DFT results

crystal & space group & system & lab value & method & remark & calculated energy gap [eV] \\
\hline
CdZnCl4 & C2/m & +1.2% biaxial strain in the (100) plane & - & PBE+D3(BJ) & - & 3.53 \\
2H-tungsten diselenide & - & +1% biaxial strain in the (0001) plane, other dimensions held & unstrained WSe2 (2H, P63/mmc): band gap 1.2 eV (bulk, indirect) & HSE06@PBE & - & 1.27 \\
ordered BaZr$_{0.5}$Ti$_{0.5}$O$_{3}$ & P4/mmm & - & BaZr0.5Ti0.5O3 (alloy, Pm-3m): band gap 3.3 eV (diffuse reflectance) & DFT-HSE06 & - & 3.36 \\
Zr$_{2}$N (zirconium nitride) & P4$_{2}$/mnm & -3% biaxial strain in the (001) plane & - & PW91 & - & 0.00 \\
Sc2AlGaN4 & P-1 & P-1 order with 60% unlike pairs & - & PBE0 & - & 2.94 \\
In$_{3}$Cu$_{5}$O$_{4}$ (indium copper oxide) & Pm & - & - & TPSS & doubtful: the gap is so narrow that the bands may be crossed or inverted & 0.13 \\
Li$_{3}$NiC$_{4}$ (lithium nickel carbide) & Immm & on the lattice of Sc3NiC4 & - & DFT-PBE & - & 0.00 \\
YAl$_{2}$N$_{3}$ (yttrium aluminum nitride) & P3m1 & - & - & LAK & - & 2.89 \\
silicon diselenide & P3$_{1}$21 & +1% biaxial strain in the (0001) plane, other dimensions held & unstrained SiSe2 (phase not stated): band gap 2.4 eV & PBE0 & - & 3.12 \\
Y3Sc2Al3N8 & Cm & - & - & HSEsol & - & 2.31 \\
ordered Sc$_{0.5}$Al$_{0.5}$N & P3m1 & -3% biaxial strain in the (0001) plane & - & DFT-PBE & - & 2.93 \\
bismuth(III) selenide & - & two-dimensional crystal & - & GLLB-SC & - & 1.80 \\
CsCl-type GaNi & - & on the lattice of NiAl & - & DFT-PBE & - & 0.00 \\
kesterite ZnCu$_{2}$GeTe$_{4}$ & - & +0.8% biaxial strain in the (001) plane & - & DFT (LDA) & - & 0.00 \\
TiZrN$_{2}$O & Cm & +1.6% uniaxial strain along [100] & - & DFT-PBE & - & 1.28 \\
CuAu-ordered Ga2AsSb & P-4m2 & on the lattice of Al2AsSb & unstrained GaAs0.5Sb0.5 (alloy, F-43m): band gap 0.81 eV & AM05 & - & 0.00 \\
ordered ZnS$_{0.5}$Se$_{0.5}$ & P3m1 & - & - & GW (G₀W₀@LDA) & - & 2.12 \\
Cu2Al3 & P-3m1 & +0.8% biaxial strain in the (0001) plane & - & DFT (LDA) & - & 0.00 \\
rock-salt boron nitride & - & - & BN (hexagonal, P63/mmc): band gap 6.5 eV (approximate) & GW (G₀W₀@PBE) & - & 1.57 \\
GaNbC$_{2}$ (gallium niobium carbide) & P6$_{3}$mc & - & - & DFT-PBE & - & 0.22 \\
cubic diamond (carbon) & - & - & band gap 5.47 eV (diamond, undoped) & DFT-PBE & - & 4.12 \\
HfSSe & R3m & - & - & HSE06@PBE & - & 0.91 \\
SrIrCd4 & Pmma & +3% biaxial strain in the (001) plane, other dimensions held & - & optB88-vdW & - & 0.00 \\
intermetallic Mn$_{2}$Co$_{3}$Pt$_{3}$ & P-4m2 & - & - & DFT-PBE & - & 0.00 \\
Sn2SSe3 & P-3m1 & +3% biaxial strain in the (0001) plane & - & PBE0@PBE & - & 1.38 \\
ordered AlAs$_{0.5}$P$_{0.5}$ & R3m & - & - & PBE+D3(BJ) & - & 1.34 \\
CaCo2O4 & Pnma & - & - & DFT-r2SCAN & - & 1.22 \\
Ge$_{2}$Sb$_{2}$Se$_{5}$ & P-3m1 & - & - & DFT (LDA) & - & 0.00 \\
MnCrP$_{2}$S$_{6}$ & C2 & +1% biaxial strain in the (001) plane & - & DFT (LDA) & - & 0.00 \\
intermetallic Ni$_{3}$Cu$_{3}$InBi & Pm & - & - & DFT-PBEsol & - & 0.00 \\
SnO & Pmn21 & -1% uniaxial strain along [001] & unstrained SnO (P4/nmm): band gap 0.7 eV (indirect, approximate) & DFT (LDA) & - & 1.25 \\
Mo$_{2}$WS$_{4}$TeSe & - & two-dimensional crystal & - & DFT-PBE & - & 1.67 \\